Simulation summary

SevenNet-0 (machine-learned potential) predicts that TiGe2O6 in C2 has a volume per atom of 16.4 Å^3/atom. PET-MAD-S 1.6 (machine-learned potential) gives Pb4SnSeTe3S in Imm2 a ΔEf of -0.51 eV atom⁻¹. DFT-HSE06 predicts that a neutral In vacancy defect in InGaAl2N4 in P-42m (64-atom cell) (remark: doubtful) has a theoretical widest DOS gap near the Fermi level EF of 1.116 eV. HSE06@PBE predicts that Sb2SeTe2 in Pm (remark: doubtful: the gap is so narrow that the bands may be crossed or inverted) has a theoretical direct gap Eg,dir of 0.094 eV. In the lab, Sb2SeTe2 (alloy, R-3m) shows a band gap of 0.42 eV (98 K, FTIR). DFT-PBEsol gives a (001)-oriented film of NaTl (about 8 Å thick, with Rb for the outermost Na) an average nearest-neighbour interatomic distance of 3.350 Å, a geometric thickness (center to center of the outermost atoms) of 7.849 Å and a dNN between a substituted site and the rest of the film of 3.916 Å. DFT-r2SCAN predicts that HfNb5N6 in C2/m (remark: doubtful: it includes the strain energy of another functional's geometry) has a ΔEf of -1.29 eV atom⁻¹. DFT-PBEsol predicts that Hf substituting for Nb in Li2TaNbO6 in R3 (1 in 4) has a net magnetic moment of the simulation cell (spin only) of 0.998 Bohr magnetons and a largest atomic spin magnetic moment of 0.075 Bohr magnetons. Tersoff (force field) predicts that a ZB GaAs(110) slab (18.4 Å film) has a surface energy γ of 0.92 J/m2. As measured, it has a surface energy of 0.76 J/m² (single crystal, (110) face, double cantilever beam). DFT-PBE predicts that the (001) surface of Sr2MnO4 in I4/mmm (6.3 Å film) (remark: not the ground state) has a net magnetization of 0.43 μ_B/atom. DFT-PBEsol gives the (0001) surface of Nb2WMo2 in R-3m (9.2 Å film) a surface energy γ of 3.51 J/m2. vdW-DF gives Ge substituting for Ga in LiPdGaCl6 in P-31c (1 in 4) a N(E) within ~0.4 eV of EF of 0.467 states/eV per atom. DFT-r2SCAN predicts that As substituting for S in CsLi3S2 in P-3m1 (1 in 12) has an average distance from the dopant site to its 3 nearest neighbors of 2.470 Å.